Computed values

We ran PET-OMat-S (machine-learned potential) on Ir4Au5 (I4/mmm) and found that its volume per atom is 17 Å^3/atom.
We ran r²SCAN on V3NbHf2N6 (P3m1) and found that its volume per atom is 10 Å^3/atom.
We ran r²SCAN on InB3N4 (Cm) and found that its volume per atom is 9 Å^3/atom.
When ScZr3Cu4 (I4/mmm) (I4/mmm site ordering, fraction of unlike pairs = 50%) is calculated with PET-OMat-S (machine-learned potential), the volume per atom is 17 Å^3/atom.
When HgZnSSe (R3m) is calculated with Stillinger-Weber (force field), the volume per atom is 24 Å^3/atom.
We ran r²SCAN on CaSnO3 (I4/mcm) and found that its volume per atom is 13 Å^3/atom. When CaSnO3 (Pm-3m) is measured, the volume is 10.97 Å³/atom (diffraction).
When NbV3O10 (P1) (at 1.5 GPa) is calculated with r²SCAN, the volume per atom is 12 Å^3/atom.
We ran rSCAN on Ti2ZnGa (P4/mmm) (+3.6% biaxial strain parallel to (001)) and found that its volume per atom is 16 Å^3/atom.
When Nb3MoAl2C2 (P3m1) is calculated with PET-OMat-S (machine-learned potential), the volume per atom is 14 Å^3/atom.
We ran BLYP+D3 on Na2MgGeS4 (I-42m) and found that its volume per atom is 22 Å^3/atom.
We ran GGA-PBEsol on Zr3GeO8 (I-42m) (external pressure of 3 GPa) and found that its volume per atom is 11 Å^3/atom. In the lab, Zr3GeO8 (I-42m) at ambient pressure shows a volume of 10.91 Å³/atom (diffraction).
When Zr3Ga3Al2 (Pmmm) is calculated with r²SCAN+SOC, the volume per atom is 18 Å^3/atom.